Simulation summary

With DFT-PBEsol, we obtain for Mo2RuRh3Si2 (I4mm) ([110] axis strained by -2.4%, remaining dimensions unchanged) an electronic density of states near the Fermi level (within about 0.2 eV) of 0.451 states/eV per atom, an E_strained − E_unstrained of 13.54 meV/atom and a uniaxial normal stress (compression negative) of -14.22 GPa.
Calculations on Y3GaO (Pm-3m) with DFT (LDA) yield an electronic density of states near the Fermi level (within about 0.2 eV) of 0.469 states/eV per atom.
With DFT-PBEsol, we obtain for AgNiP (I4/mmm) an electronic density of states near the Fermi level (within about 0.2 eV) of 0.628 states/eV per atom, a ħω_p (directional average) of 3.898 eV, an intraband plasma frequency ωp (E ∥ ab) of 4.481 eV, a c-axis Drude plasma frequency of 2.329 eV, a bulk resistivity × MFP, directional mean of 12.39 10⁻¹⁶ Ω m² and a bulk resistivity × MFP, basal plane of 9.803 10⁻¹⁶ Ω m².
Calculations on ordered BiTe0.5S0.5 (R3m) with DFT-PBEsol yield an electronic density of states near the Fermi level (within about 0.2 eV) of 0.429 states/eV per atom and a mean magnitude of the group velocity on the Fermi surface of 7.198 10⁵ m/s.
With SOGGA, we obtain for ZnRuGa (Pmmm) an electronic density of states near the Fermi level (within about 0.2 eV) of 0.495 states/eV per atom, a mean magnitude of the group velocity on the Fermi surface of 5.815 10⁵ m/s, a Voigt–Reuss–Hill shear modulus of 64.29 GPa, a VRH-averaged elastic modulus E of 167.6 GPa, a ħω_p (directional average) of 5.911 eV and a bulk resistivity × MFP, directional mean of 10.47 10⁻¹⁶ Ω m².
With DFT (LDA), we obtain for Zr2InN (R3m) an electronic density of states near the Fermi level (within about 0.2 eV) of 0.464 states/eV per atom and a mean magnitude of the group velocity on the Fermi surface of 3.682 10⁵ m/s.
With DFT-HSE06, we obtain for HfCuGa5 (P4/mmm) (remark: doubtful: the k-mesh, or the interpolation on it, may be too coarse) an electronic density of states near the Fermi level (within about 0.2 eV) of 0.304 states/eV per atom.
Calculations on HfZrSe2Te2 (P-3m1) ((0001) biaxial strain, ε = +0.5%) with rVV10 yield an electronic density of states near the Fermi level (within about 0.2 eV) of 0.265 states/eV per atom, an E_strained − E_unstrained of 0.419 meV/atom and a mean in-plane stress (negative in compression) of 0.505 GPa.
With DFT (LDA), we obtain for ReTe2 (P-6m2) an electronic density of states near the Fermi level (within about 0.2 eV) of 0.777 states/eV per atom.
With r2SCAN-L, we obtain for Ga3As2Sb (P3m1) (on the lattice of In3As2Sb) an electronic density of states near the Fermi level (within about 0.2 eV) of 0.054 states/eV per atom.
With DFT-HSE06, we obtain for Li3Cu (Fm-3m) an electronic density of states near the Fermi level (within about 0.2 eV) of 0.332 states/eV per atom and a mean magnitude of the group velocity on the Fermi surface of 8.407 10⁵ m/s.
Calculations on CoPt2Ni (P2/m) ((001) biaxial strain, ε = +1.2%) with WC yield an electronic density of states near the Fermi level (within about 0.2 eV) of 1.313 states/eV per atom, a mean magnitude of the group velocity on the Fermi surface of 2.853 10⁵ m/s, a spin polarization ratio near the Fermi energy of -70.06 % and a max. atomic spin moment ms of 1.963 μB.
Calculations on Ta2VGeSi5 (C2) with DFT-r2SCAN yield an electronic density of states near the Fermi level (within about 0.2 eV) of 0.387 states/eV per atom.
In the lab, unstrained Al (Fm-3m) shows a plasma energy of 12.3 eV (Drude fit to optical data), a plasma energy of 15.2 eV (from fit of measured dielectric function to free-electron model, optical), a plasma energy of 14.76 eV (Drude fit to measurements, epsilon infinity taken as 1) and a product of resistivity and mean free path of 7.6 10⁻¹⁶ Ω m² (single crystal, by Fuchs' model, residual resistivity against thickness). With OFR2, we obtain for fcc Al ([111] axis strained uniaxially by -1.2%) an electronic density of states near the Fermi level (within about 0.2 eV) of 0.371 states/eV per atom, a mean magnitude of the group velocity on the Fermi surface of 14.68 10⁵ m/s, a ħω_p (directional average) of 12.24 eV, an intraband plasma frequency ωp (E ∥ ab) of 12.36 eV, a c-axis Drude plasma frequency of 12.00 eV and a bulk resistivity × MFP, directional mean of 5.090 10⁻¹⁶ Ω m².
Calculations on V2Mn (I4/mmm) (-1.5% biaxial strain in the (110) plane, other dimensions held) with DFT-HSE06 yield an electronic density of states near the Fermi level (within about 0.2 eV) of 0.361 states/eV per atom, a mean magnitude of the group velocity on the Fermi surface of 6.001 10⁵ m/s, an E_strained − E_unstrained of 9.902 meV/atom and a mean in-plane stress (negative in compression) of -9.110 GPa.
Calculations on ordered Sn0.375Ge0.625 (Cm) ((001) biaxial strain, ε = +2%) with DFT-r2SCAN yield an electronic density of states near the Fermi level (within about 0.2 eV) of 0.047 states/eV per atom, an E_strained − E_unstrained of 7.579 meV/atom and a mean in-plane stress (negative in compression) of 2.147 GPa.
Calculations on Hf3W3Ge2Si (P-62m) (in the Ti3W3Ge2Si lattice) with DFT-HSE06 yield an electronic density of states near the Fermi level (within about 0.2 eV) of 0.571 states/eV per atom.
Calculations on NbTi2RuN4 (P3m1) (in the NbMo2RuN4 lattice) with DFT-HSE06 yield an electronic density of states near the Fermi level (within about 0.2 eV) of 0.290 states/eV per atom.
With TM, we obtain for L21 YAg2In an electronic density of states near the Fermi level (within about 0.2 eV) of 0.334 states/eV per atom and a mean magnitude of the group velocity on the Fermi surface of 7.197 10⁵ m/s.
Calculations on Sc3Se2Te2 (C2/m) with DFT-HSE06 yield an electronic density of states near the Fermi level (within about 0.2 eV) of 0.332 states/eV per atom, a Voigt–Reuss–Hill shear modulus of 33.91 GPa, a VRH-averaged elastic modulus E of 82.71 GPa, a Poisson's ratio from the Hill-averaged bulk and shear moduli of 0.219, a longitudinal wave velocity of the polycrystalline aggregate of 4.322 km s⁻¹ and an aggregate shear-wave velocity VS of 2.591 km s⁻¹.
With OFR2, we obtain for Mo6B3C (Amm2) ((001) biaxial strain, ε = -1.5%) an electronic density of states near the Fermi level (within about 0.2 eV) of 0.523 states/eV per atom, an E_strained − E_unstrained of 6.766 meV/atom and a mean in-plane stress (negative in compression) of -6.390 GPa.
With rVV10, we obtain for InAs (P4/nmm) (remark: doubtful) an electronic density of states near the Fermi level (within about 0.2 eV) of 0.249 states/eV per atom.
Calculations on CaZn3Au4 (P4/mmm) with r2SCAN+D3(BJ)+SOC yield an electronic density of states near the Fermi level (within about 0.2 eV) of 0.303 states/eV per atom.
Calculations on Zr2PdAg3In2 (P-4m2) with DFT (LDA) yield an electronic density of states near the Fermi level (within about 0.2 eV) of 0.282 states/eV per atom.
Calculations on LaZn3Si (I4mm) (in the LaZn3Al lattice) with r2SCAN+rVV10 yield an electronic density of states near the Fermi level (within about 0.2 eV) of 0.316 states/eV per atom.
Calculations on Ni2ZrGe2 (I4/mmm) with DFT-r2SCAN yield an electronic density of states near the Fermi level (within about 0.2 eV) of 0.589 states/eV per atom, a ħω_p (directional average) of 4.964 eV, an intraband plasma frequency ωp (E ∥ ab) of 4.358 eV, a c-axis Drude plasma frequency of 5.996 eV, a bulk resistivity × MFP, directional mean of 10.61 10⁻¹⁶ Ω m² and a bulk resistivity × MFP, basal plane of 12.73 10⁻¹⁶ Ω m².
Calculations on Zr2SSeTe2 (P3m1) ([11-20] axis strained uniaxially by +1.6%) with HSE06+D3(BJ) yield an electronic density of states near the Fermi level (within about 0.2 eV) of 0.173 states/eV per atom, an E_strained − E_unstrained of 1.866 meV/atom and a uniaxial normal stress (compression negative) of 1.449 GPa.
Calculations on SrPdNiZn (R3m) with BEEF-vdW yield an electronic density of states near the Fermi level (within about 0.2 eV) of 0.671 states/eV per atom and a mean magnitude of the group velocity on the Fermi surface of 4.160 10⁵ m/s.
With DFT-r2SCAN, we obtain for Mo2P3 (P-6m2) an electronic density of states near the Fermi level (within about 0.2 eV) of 0.196 states/eV per atom.
With r2SCAN+D3(BJ)-ATM, we obtain for Mg2Cu3Sb (R-3m) an electronic density of states near the Fermi level (within about 0.2 eV) of 0.253 states/eV per atom.
With rev-vdW-DF2, we obtain for Al5N3As2 (R3m) an electronic density of states near the Fermi level (within about 0.2 eV) of 0.269 states/eV per atom.
With DFT-PBEsol, we obtain for Ti2In (Cmcm) (-0.75% biaxial strain in the (001) plane) an electronic density of states near the Fermi level (within about 0.2 eV) of 1.010 states/eV per atom, an E_strained − E_unstrained of 1.553 meV/atom and a mean in-plane stress (negative in compression) of -1.960 GPa.